In the lab, unstrained ScBa2SbO6 (Fm-3m) shows a band gap of 4.2 eV (powder, diffuse reflectance). ScBa$_{2}$SbO$_{6}$ (space group Fm$\bar{3}$m) (+0.75% biaxial strain in the (001) plane) was studied in HSE06, where its theoretical smallest direct gap equals 5.261 eV. ZrSi$_{2}$C$_{3}$ (space group P3m1) was studied in TASK, where its theoretical smallest direct gap equals 1.359 eV. Within HSE06, InB$_{2}$As$_{3}$ (space group I$\bar{4}$m2) is found to have a theoretical smallest direct gap of 0.704 eV. Within PBE0, KLiZnS2 (space group I-4m2) is found to have a theoretical smallest direct gap of 4.419 eV. In$_{3}$BiS$_{2}$Te$_{4}$ (space group R3m) was studied in HSE06+D3(BJ), where its theoretical smallest direct gap equals 0.694 eV. Within vdW-DF3-opt1, Cu$_{2}$LiCsBr$_{4}$ (space group I222) (+0.5% uniaxial strain along [100]) is found to have a theoretical smallest direct gap of 2.753 eV. tetragonal barium peroxide (+1.5% uniaxial strain along [110], other dimensions held) was studied in r2SCAN, where its theoretical smallest direct gap equals 2.704 eV. Ga$_{2}$ScN$_{3}$ (space group Imm2) was studied in SCAN0, where its theoretical smallest direct gap equals 4.715 eV.